When rhombohedral Zn2SbNi3O8 (space group R-3m) is calculated with r²SCAN (remark: not the ground state), the volume is 10.7 Å³/atom.
We ran r²SCAN on orthorhombic ScKSnS4 (space group Imma) and found that its volume is 25.9 Å³/atom.
We ran r²SCAN on tetragonal CuBeSe2 (space group I-42d) (+1% axial strain in the [110] direction) and found that its volume is 18.8 Å³/atom.
We ran SCAN on rhombohedral CuGeNS (space group R3m) and found that its volume is 20.1 Å³/atom.
We ran GGA-PBEsol on orthorhombic MoPtGa (space group Cmmm) and found that its volume is 15.0 Å³/atom.
When BaAlBr6 (space group Fm-3m) (at 1.5 GPa) is calculated with GGA-PBEsol, the volume is 41.5 Å³/atom.
Measurements on Ba2BiInS5 (Cmc21) find a volume of 27.36 Å³/atom (293 K, diffraction). We ran GGA-PBEsol on orthorhombic Ba2BiInS5 (space group Cmc2_1) and found that its volume is 26.6 Å³/atom.
We ran GGA-PBEsol on monoclinic Ir2NiCu2Al5 (space group Cm) (biaxially strained by -3% in the (010) plane) and found that its volume is 13.5 Å³/atom.
We ran GGA-PBEsol on CoPdB2 (space group P21/c) (-2% uniaxial strain along [010]) and found that its volume is 8.9 Å³/atom.
We ran PET-OMat-S (machine-learned potential) on triclinic CuCoCl3I (space group P1) and found that its volume is 30.0 Å³/atom.
We ran HSE on orthorhombic Zr2NiRu (space group Pmc2_1) and found that its volume is 17.1 Å³/atom.
We ran BEEF-vdW on Sr3Mg2Li2As4 (space group P-3m1) and found that its volume is 24.9 Å³/atom.
When monoclinic Ga4AlBAs4Sb2 (space group Cm) is calculated with r²SCAN, the volume is 22.9 Å³/atom.
We ran HSE on orthorhombic GaB2P3 (space group Imm2) and found that its volume is 14.1 Å³/atom.
We ran PET-OMat-S (machine-learned potential) on monoclinic PtAu5 (space group C2/m) and found that its volume is 17.5 Å³/atom.
We ran GGA-PBEsol on orthorhombic Si2CO6 (space group C222) and found that its volume is 11.6 Å³/atom.